Er$_4$P$_3$Te (P6$_3$/mmc) was studied in r2SCAN, where its energy of formation equals -1.85 eV/atom. SnV2O6 (P42/mnm) was studied in r2SCAN+rVV10, where its density equals 5.58 g/cm³, its energy above competing phases equals 27 meV/atom and its cohesive energy equals 5.79 eV/atom. Cr$_6$CN$_2$ (P$\bar{3}$1m) was studied in r2SCAN, where its volume equals 10.4 Å³/atom. Within BEEF-vdW, on RPBE's structures, a hcp hafnium(0001) slab (slab: large) is found to have an adsorption energy of H by BEEF-vdW of -0.99 eV, an adsorption energy of OH by BEEF-vdW of -2.54 eV and an adsorption energy of H less that of OH by BEEF-vdW of 1.55 eV. PbAl$_2$Te$_4$ (P4/nbm) was studied in HSEsol, where its net moment equals 0.00 μB/atom. Within r2SCAN, CaTiGeO$_5$ (C2/c) is found to have a density of 4.13 g/cm³, an energy above competing phases of -16 meV/atom and a cohesive energy of 5.97 eV/atom. Within RPBE, the (0001) surface of Ru4Rh3 (P63/m) is found to have an adsorption energy of H by RPBE of -0.483 eV. digallium tritelluride (Ga$_2$Te$_3$) (Cc) was studied in r2SCAN, where its theoretical least direct gap equals 1.18 eV. LiNiSnO$_4$ (Imma) was studied in r2SCAN+U, where its net moment equals 0.14 μB/atom. Within G0W0@r2SCAN, ScInS$_3$ (I4$_1$md) (start: r²SCAN) is found to have a least direct gap by G0W0 from r2SCAN of 2.34 eV and an excess of the least direct gap over the band gap by G0W0 from r2SCAN of 0.02 eV. Within PBEsol, a Hf$_5$NbN$_6$(10$\bar{1}$) slab (C2/m) is found to have a work function of 2.43 eV. Within the study of doping limits (r2SCAN+rVV10, against HSE06's band edges), ordered CdSnSb$_{1.5}$P$_{0.5}$ (C2) is found to have a n-type doping limit below the conduction-band bottom of -0.365 eV and a p-type doping limit above the valence-band top of -0.13 eV. Mg$_3$Ni$_2$Si$_2$ (Immm) (elements: metals) was studied in r2SCAN, where its energy of the cheapest swap of two unlike atoms equals -0.15 eV. ZnGaAlTe4 (I-4) was studied in r2SCAN, where its bulk modulus equals 35 GPa. Within the study of a defect (r2SCAN, against HSE06's band edges, with one trapped carrier's self-interaction removed), a Zr substitutional on Bi in Ba$_2$ErBiO$_6$ (C2/m) is found to have a defect's formation energy in mid-gap, under the growth that favours it of 0.11 eV. Within r2SCAN+rVV10, an interstitial Al atom in luzonite-type In$_{0.75}$Ga$_{0.25}$As (P$\bar{4}$3m) is found to have a binding energy of one added Al atom of -2.97 eV, a voltage for one added Al atom of -0.99 V, a volume that one added Al atom takes up of 33.0 Å³ and a change of the cell's net moment with one Al atom added of 0.00 μB. Eu$_4$Sb$_2$O (I4/mmm) was studied in r2SCAN+rVV10, where its volume equals 28.0 Å³/atom. Within r2SCAN, Zr$_4$C$_3$ (C2/m) is found to have an elongation of the equilibrium shape of 1.15, a flatness of the equilibrium shape of 1.425, a share of the equilibrium shape on its main form of face of 30 %, a mean surface energy of the equilibrium shape of 1.90 J/m², a formation energy of a 5 nm particle of -0.573 eV per atom and a sphericity of the equilibrium shape of 0.88. Within r2SCAN (on a learned potential's structures, which DFT didn't relax again where its forces were small, with any size correction from that potential's own relaxations), orthorhombic lanthanum dititanate (Cmc2$_1$) is found to have a migration barrier for interstitial Cu along the easiest path of 0.464 eV. Rb$_2$AgPS$_4$ (P$\bar{1}$) was studied in r2SCAN, where its bulk modulus equals 19 GPa. NiTeO4 (P21/c) was studied in r2SCAN+rVV10, where its surface energy of the lowest termination of the easiest face equals 1.03 J/m². Within the study of a defect (r2SCAN+rVV10, against HSE06's band edges), an interstitial H atom in AgCu$_3$In$_4$Te$_8$ (P1) is found to have a defect's formation energy in mid-gap, under the growth that favours it of 1.90 eV. Within r2SCAN, SrAu4Cd2 (I4/mmm) is found to have a theoretical band gap of 0.00 eV. a Cu$_7$Al(110) slab (Fm$\bar{3}$m) was studied in r2SCAN, where its surface energy equals 1.80 J/m2. Within r2SCAN, Sr$_2$LuIrO$_6$ (P2$_1$/c) is found to have an energy of formation of -2.62 eV/atom. Within r2SCAN, Zr$_2$TiN$_3$ (P$\bar{3}$m1) is found to have a net moment of 0.00 μB/atom. Within evGW0, Ag$_2$MgGeTe$_4$ (I$\bar{4}$) is found to have a theoretical band gap of 1.31 eV. Within r2SCAN, hexagonal ditantalum nitride (P$\bar{3}$1m) is found to have an energy of formation of -1.03 eV/atom. When it is measured, the formation enthalpy is -270.7 kJ/mol (298.15 K, combustion bomb calorimetry). Within r2SCAN, Na3AgSe2 (Ibam) is found to have an electronic permittivity by r2SCAN of 4.09. Within r2SCAN, Cu$_2$MnAl Heusler alloy (Fm$\bar{3}$m) is found to have a volume of 12.9 Å³/atom. Experimentally, it has a volume of 13.17 Å³/atom (diffraction). Within the study of a defect in HSE06 (on r2SCAN's structures), F on O's site in Ca2NbO4Cl (Pbcm) is found to have a defect's acceptor level by HSE06, above the valence-band top of 4.59 eV, a defect's deepest level by HSE06, from the nearer band edge of 1.34 eV and a dopant donor level below the conduction-band bottom, by HSE06 of 1.34 eV. Within r2SCAN, AuScS$_2$ (R$\bar{3}$m) is found to have an energy of formation of -1.39 eV/atom.